DFT results

Ag3VS4 (silver vanadium sulfide) [P-43n, No. 218] by HSE06 => calculated bandgap energy 0.45 eV
Ti2Co intermetallic [I4/mmm, No. 139] by r2SCAN => incompressibility 138 GPa
Cu11MnSiO4(PO4)3 [P1] by r2SCANh => calculated bandgap energy 1.58 eV
AlZnON [P41, No. 76] by r2SCAN => density 4.39 g/cm3, decomposition energy ΔEd (compound minus competing phases) 27 meV atom⁻¹, atomisation energy per atom 4.84 eV atom⁻¹
In23MoAs8Te24 [Cm] by r2SCAN+rVV10 => calculated bandgap energy 0.07 eV
ZnSn2O5 (zinc tin oxide) [Cmcm, No. 63] by HSE06 => E_f -1.58 eV atom⁻¹
NaTh2Ga2Ge2N2 [R-3m] by r2SCAN+rVV10 => shear modulus 27 GPa, elastic modulus (E) 72 GPa
Sm5Pt2Sb (samarium platinum antimonide) [I4/mcm, No. 140] by r2SCAN (remark: 4f moments left out) => magnetic moment 0.00 Bohr magnetons per atom
NaNO3 [P4332, No. 212] by r2SCAN+rVV10 => E_f -0.97 eV atom⁻¹; vs expt.: NaNO3 (R-3c): formation enthalpy = -467.9 kJ/mol (298.15 K, National Bureau of Standards evaluation of thermochemical measurements)
TaVMo2B4 (tantalum vanadium molybdenum boride) [Pm, No. 6] by r2SCAN => mean atomic volume 10.2 Å^3/atom
SnSO4 [Pnma], compare: mixture by PBEsol against the same mixture relaxed again => formation energy with respect to competing phases (PBEsol) -2 meV atom⁻¹
Hg2Ta2O7 [Fd-3m], (110) surface by r2SCAN (remark: may be polar) => specific surface energy 1.28 J/m^2
Pt8Pb intermetallic [I4/mmm, No. 139], (411) slab by r2SCAN => specific surface energy 1.38 J/m^2
Ti8O2N3 [C2/m], (100) surface by r2SCAN => specific surface energy 1.91 J/m^2
Pb26BeS27 (lead beryllium sulfide) [R3m, No. 160], no spin by r2SCAN+rVV10 => E_f -0.67 eV atom⁻¹
Ti13W2O32 (titanium tungsten oxide) [C2, No. 5] by HSE06 => calculated E_gap with SO coupling 2.43 eV
La2Ni2Zn intermetallic [Immm, No. 71], (010) slab, no spin by r2SCAN => specific surface energy 0.92 J/m^2
HfK2Si3O9 [P63/m, No. 176] by r2SCAN => density 3.82 g/cm3, decomposition energy ΔEd (compound minus competing phases) -10 meV atom⁻¹, atomisation energy per atom 6.26 eV atom⁻¹
2H-SnS2 [P-3m1, No. 164] by r2SCAN+D4 => magnetic moment 0.00 Bohr magnetons per atom
SrSeO3 [P21/c, No. 14] by r2SCAN+rVV10 => magnetic moment 0.00 Bohr magnetons per atom
Si5O25As6 [R-3, No. 148], pH: 7 by a Pourbaix diagram (r2SCAN, with tabulated energies of ions and oxides) => aqueous decomposition free energy ΔG_pbx at 1.23 V and pH 7 0.19 eV atom⁻¹, fraction of non-O, non-H atoms dissolved or released as gas at pH 7 and 1.23 V 100 %, volume ratio of oxygen-containing solid products to the parent phase at pH 7 and 1.23 V 0.0
PdGe4O4(110) surface [F-43m, No. 216] by r2SCAN+rVV10 => specific surface energy 0.36 J/m^2
Ba2GeS4 [Pnma, No. 62] by HSE06 => calculated direct band gap 3.39 eV
NaLiGe (sodium lithium germanide) [R-3m, No. 166] by r2SCAN+rVV10 => Wulff shape elongation 1, Wulff shape flatness 1.62, area fraction of the dominant facet family in the Wulff shape 47 %, Wulff-averaged surface energy 0.39 J/m^2, E_f of a 5 nm nanoparticle -0.188 eV atom⁻¹, sphericity of the Wulff shape 0.83